Simulation summary

## tetragonal GeF$_2$ (germanium(II) fluoride) (space group P4$_2$/mnm)
PBE0@PBE results
calculated VBM–CBM gap: 4.8 eV

## AgIn2 (space group I4/mmm), at 1 GPa
r²SCAN results
calculated VBM–CBM gap: 0.0 eV
expt.: AgIn2 (C16, I4/mcm) at ambient pressure: band gap 0 eV (a metal, no gap)

## TaSnSe4 (space group P2/m), on the lattice of TaPtSe4
rSCAN results
calculated VBM–CBM gap: 0.0 eV

## cubic KF (potassium fluoride) (space group Fm$\bar{3}$m)
r²SCAN+D3(BJ) results
calculated VBM–CBM gap: 7.0 eV
expt.: band gap 10.9 eV

## rhombohedral ordered In$_{1.5}$Al$_{0.5}$O$_3$ (space group R3)
PBE results
calculated VBM–CBM gap: 1.8 eV

## rhombohedral Ba$_2$BiTaO$_6$ (space group R$\bar{3}$), +1% uniaxial strain along [0001]
PBEsol results
calculated VBM–CBM gap: 2.5 eV
expt.: Ba2BiTaO6 (R-3): band gap 3.2 eV (film, 40 nm, optical absorption)

## CdZnSSe (space group P3m1), -2.4% uniaxial strain along [0001]
WC results
calculated VBM–CBM gap: 0.7 eV
expt.: Cd0.5Zn0.5S0.5Se0.5 (wurtzite, P63mc): band gap 2.43 eV (film, 300 K, optical transmission)

## AuBiS2 (space group P3m1), at 6 GPa
PBEsol results
calculated VBM–CBM gap: 0.0 eV

## trigonal TaNbC (space group P3m1), P3m1 order with 17% unlike pairs
MS2 results
calculated VBM–CBM gap: 0.0 eV

## monoclinic In$_2$GeSiO$_7$ (space group Cm), +1.5% biaxial strain in the (100) plane
GW (G₀W₀@PBE) results
calculated VBM–CBM gap: 3.8 eV

## orthorhombic MoFeB (space group Fmmm), +1% biaxial strain in the (001) plane
PBE results
calculated VBM–CBM gap: 0.0 eV

## hexagonal Ca$_7$La (space group P$\bar{6}$m2)
WC results
calculated VBM–CBM gap: 0.0 eV

## tetragonal ordered W$_{0.75}$Mo$_{0.25}$O$_3$ (space group P4), -0.75% biaxial strain in the (001) plane
PBE results
calculated VBM–CBM gap: 0.7 eV

## monoclinic InAlO$_3$ (space group C2/m), at 6 GPa
HSE06@PBE results
calculated VBM–CBM gap: 4.3 eV

## orthorhombic BaPbPI (space group Pmm2)
HSE06 results
calculated VBM–CBM gap: 0.6 eV

## Al3PAs2 (space group P3m1), -1% uniaxial strain along [11-20]
PBE results
calculated VBM–CBM gap: 1.3 eV

## InGaAlSb3 (space group Imm2), +1% biaxial strain in the (100) plane
PBEsol results
remark: doubtful: the gap is so narrow that the bands may be crossed or inverted
calculated VBM–CBM gap: 0.0 eV

## W2S3Se (space group P-3m1)
LDA results
calculated VBM–CBM gap: 0.6 eV

## rutile-type ZrO2 (space group P42/mnm), +2.4% biaxial strain in the (100) plane, other dimensions held
HSE06@PBE results
calculated VBM–CBM gap: 5.3 eV
expt.: ZrO2 (phase not stated): band gap 5.8 eV (gate oxide)

## cubic Ba$_2$AgSb (space group Fm$\bar{3}$m), +3.38% shear strain between [110] and [001]
revPBE+D3(BJ) results
remark: doubtful: the k-points may have missed a band edge, or a crossing of bands
calculated VBM–CBM gap: 0.2 eV

## monoclinic ordered Ge$_{0.25}$Si$_{0.75}$O$_2$ (space group C2)
PBE0@PBE results
calculated VBM–CBM gap: 7.7 eV

## trigonal MoSSe (space group P3m1)
r²SCAN+rVV10 results
calculated VBM–CBM gap: 0.6 eV
expt.: MoSSe (P3m1): optical gap 1.68 eV (film, 1 layer, photoluminescence)

## TiSi2O6 (space group C222), -3% biaxial strain in the (001) plane
PBE results
calculated VBM–CBM gap: 4.1 eV

## tetragonal TiTaRu$_2$ (space group P4/mmm), at 4 GPa
PBEsol results
calculated VBM–CBM gap: 0.0 eV